Formula; Symmetry; Case; Theory; Remark; Result; experimental value
ordered CdS0.125Se0.5Te0.375; P3m1, #156; +1% biaxial strain in the (0001) plane, other dimensions held; DFT (PBE); doubtful: the gap is so narrow that the bands may be crossed or inverted; calculated energy gap 0.04 eV; -
In3Ga4P7; R3m, #160; -3% biaxial strain in the (0001) plane; DFT (PBEsol); -; atomic volume 21.3 Å³ per atom; -
LaYSc2O6; I-42m; +1.5% biaxial strain in the (110) plane; DFT (PBEsol); doubtful; hole effective mass (harmonic mean over directions) 0.958 m0; -
Ru3NiGeSi3; Pm, #6; -; DFT (PBEsol); -; "density 8.112 g/cm3; average nearest-neighbor distance ⟨dNN⟩ 2.384 angstrom; lattice parameter a 5.672 angstrom; unit-cell parameter b 2.977 angstrom; cell parameter along the c axis 6.290 angstrom; ∠(a, c) of the conventional cell 90.63 deg"; -
ordered Al0.6Ga0.4As0.6Sb0.4; R3m, #160; -; SevenNet-l3i5 (machine-learned potential); -; atomic volume 26.1 Å³ per atom; -
Na7Ni5AgO10; Cm, #8; -; DFT (r2SCAN); -; magnetization M 0.17 Bohr magnetons per atom; -
SnGe7; Pmm2; +1.6% biaxial strain in the (001) plane, other dimensions held; DFT (PBE); -; calculated energy gap 0.00 eV; SnGe7 (alloy, Fd-3m): band gap = 0.44 eV (film, 295 K, micro-photoluminescence peak of the direct band-edge emission)
2H-Si0.5Ge0.5; -; -; DFT (PBE); -; "Hill-averaged shear modulus GH 55.04 GPa; VRH Young's modulus 132.6 GPa; total-energy difference E − E_Imm2 19.45 meV per atom"; -
tin(IV) oxide; P6_222, #180; -; PET-MAD-S 1.6 (machine-learned potential); -; atomic volume 22.5 Å³ per atom; SnO2 (P42/mnm): volume = 11.92 Å³/atom (diffraction)
ordered Ge0.25Si0.75; P-4m2, #115; +3.6% biaxial strain in the (100) plane; GFN1-xTB (tight binding); -; lowest Γ-point phonon frequency excluding acoustic modes (imaginary reported as negative) 109.0 cm⁻¹; -
magnesium germanium nitride; R3m, #160; -1% biaxial strain in the (0001) plane; PET-OMAD-S (machine-learned potential); -; atomic volume 11.8 Å³ per atom; -
Zr6Au2Cu; C2/m, #12; +2.4% shear strain between [010] and [100]; DFT (PBE); -; "average nearest-neighbor distance ⟨dNN⟩ 2.939 angstrom; min. Zr–1NN distance 2.936 angstrom; maximum distance from Zr to its first-shell neighbors 3.359 angstrom"; -
Y2ScGaN4; R3m; -; MACE-MPA-0 (machine-learned potential); -; atomic volume 12.6 Å³ per atom; -
layered perovskite La2Ag2Ti3O10; -; -; DFT (LDA); doubtful; hole effective mass (harmonic mean over directions) 1.852 m0; -
CuScO2; R3m; -; DFT (PBE); doubtful: it includes the strain energy of another functional's geometry; ΔHf -2.05 eV per atom; -
YGa5N6; P-3m1, #164; -; PET-OMat-S+D3(BJ) (machine-learned potential); -; atomic volume 10.3 Å³ per atom; -
Nb2Ru4CuAl3; Amm2, #38; +0.8% biaxial strain in the (010) plane; DFT (PBEsol); -; "DOS within ~0.2 eV of EF 0.517 states/eV per atom; E(ε) − E(0) 1.762 meV per atom; ⟨σ∥⟩ (tension positive) 2.556 GPa"; -
Ba2Zn3As2O2; I4/mmm; +3% biaxial strain in the (100) plane; DFT (PBEsol); -; "cell parameter along the c axis 20.11 angstrom; density 6.196 g/cm3; average nearest-neighbor distance ⟨dNN⟩ 2.417 angstrom; min. O–1NN distance 2.035 angstrom; maximum distance from O to its first-shell neighbors 2.137 angstrom; out-of-plane strain normal to (100) -1.918 %"; unstrained Ba2Zn3As2O2 (I4/mmm): c = 19.713 Å
Ru4Ge3Sn; R3; -; AM05; doubtful: the gap is so narrow that the bands may be crossed or inverted; calculated energy gap 0.05 eV; -
TiTaNbC3; P3m1, #156; +1.5% biaxial strain in the (10-10) plane; DFT (PBE); -; DOS within ~0.2 eV of EF 0.321 states/eV per atom; -
B6AsSb5; Cm, #8; -; DFT (PBEsol); -; atomic volume 17.2 Å³ per atom; -
ordered ZnSe0.8Te0.2; I-4m2, #119; -; DFT (r2SCAN); -; "lattice parameter a 4.078 angstrom; cell parameter along the c axis 28.67 angstrom; density 5.366 g/cm3; average nearest-neighbor distance ⟨dNN⟩ 2.480 angstrom"; -
Hf4CN3; C2/m, #12; C2/m order with 46% unlike pairs; DFT (PBEsol); -; DOS within ~0.4 eV of EF 0.248 states/eV per atom; -
LuNbO4; P-4m2; -; SevenNet-0 (machine-learned potential); -; ΔHf -2.97 eV per atom; -